Calculated properties

rVV10 predicts that CoGe2N2S2 in C2/m (at 2 GPa) has a density of states within about 0.2 eV of the Fermi level of 0.412 states/eV per atom.

hybrid DFT (HSE06) predicts that RbAlIn2I6 in R3 has a computed band gap of 2.57 eV.

DFT (r2SCAN) gives CuInSiS4 in I-4 (+1% biaxial strain in the (001) plane) a strain normal to the (001) plane of -1.247 %.

MACE-MPA-0 (machine-learned potential) predicts that Ag₂Cl₆CsRh in R3̄ (remark: without LO-TO splitting) has a top optical phonon of 289 cm-1.

PET-OMat-S (machine-learned potential) gives C₂SbTi₄Zn in P6̄m2 a volume of 14.5 Å³/atom.

DFT (PBEsol) gives KS₂Y in R3̄m (remark: without LO-TO splitting) a top optical phonon of 269 cm-1.

MACE-MPA-0 (machine-learned potential) predicts that ordered AgGa₀.₅Al₀.₅Se₂ in I4̄2m has an energy of formation of -0.52 eV/atom.

DFT (r2SCAN) predicts that hexagonal molybdenum monophosphide ((0001) in-plane biaxial strain of +1.5%) has a strain normal to the (0001) plane of -0.858 %.

SevenNet-0 (machine-learned potential) predicts that Cu₂ScSi₂ in I4/mmm has a volume of 14.7 Å³/atom.

DFT (PBEsol) gives Nb2W3Ta4 in P-3m1 (on the lattice of Nb2W3Mo4) (remark: without LO-TO splitting) a top optical phonon of 246 cm-1.

DFT (PBEsol) gives Al₂LaO₆Y in R3̄ an elastic Debye temperature of 532.4 K.

DFT (r2SCAN) gives AgCu2 in P63/mmc a density of states within about 0.2 eV of the Fermi level of 0.279 states/eV per atom, a Drude plasma energy (mean over directions) of 8.610 eV, a Drude plasma energy (in the basal plane) of 8.669 eV, a Drude plasma energy (along c) of 8.491 eV, a resistivity times mean free path, ρλ (mean over directions) of 7.941 10⁻¹⁶ Ω m² and a resistivity times mean free path, ρλ (in the basal plane) of 7.657 10⁻¹⁶ Ω m².

DFT (r2SCAN) predicts that Cl₈InK₂Tl in I4̄ has a lowest optical phonon at the zone centre (negative if imaginary) of 35.68 cm⁻¹, a mean electronic relative permittivity of 2.750, a long-wavelength refractive index (mean over directions) of 1.658 and a birefringence (extraordinary less ordinary index) of -0.011.

GW (G₀W₀@r2SCAN) gives Ag₂Mo₃O₁₆Te₃ in C2 a computed band gap of 3.52 eV. In experiments on it, the band gap is 2.85 eV.

PET-MAD-S 1.6 (machine-learned potential) predicts that ordered Mo₂Sn₀.₅Ge₀.₅C in P6̄m2 has a volume of 14.0 Å³/atom.

MACE-MPA-0 (machine-learned potential) gives AlCuNbPt in F4̄3m an energy of formation of -0.46 eV/atom.

DFT (PBEsol) gives MnPb₂Sc₃ in P3̄m1 a volume of 21.2 Å³/atom.

PET-MAD-S 1.6 (machine-learned potential) predicts that HfO₈SrV₂ in P3̄m1 has a bulk modulus of 74 GPa.

HISS predicts that CuNiSi₂Zr in I4̄m2 has a computed band gap of 0.00 eV.

MACE-MPA-0 (machine-learned potential) gives Au₄Ba₂InMgZn₄ in C2/m a volume of 23.3 Å³/atom.

SOGGA predicts that SrSi₂ (strontium disilicide) in P6₃mc has an energy of formation of -0.39 eV/atom. Experimentally, SrSi2 (I41/amd) has a formation enthalpy of -120.9 kJ/mol (298 K, Knudsen effusion mass spectrometry and weight loss).

PET-OMat-S (machine-learned potential) predicts that AlNiRuTa in F4̄3m has a bulk modulus of 206 GPa.

MGGAC predicts that WC-type tantalum(IV) carbide in P6̄m2 has a density of states within about 0.2 eV of the Fermi level of 0.793 states/eV per atom and a mean Fermi velocity of 3.721 10⁵ m/s.

BLYP predicts that zinc blende boron monophosphide in F4̄3m (under uniaxial strain of -1% in the [110] direction) has an energy relative to the unstrained cell of 1.402 meV/atom and a uniaxial stress, positive in tension of -3.723 GPa.